PBE+D3 gives CdCu2SiS4 (Pmn21, #31) an atomic volume of 18.8 A^3/atom. Measurements on CdCu2SiS4 (Pmn21) find a volume of 19.24 Å³/atom (diffraction).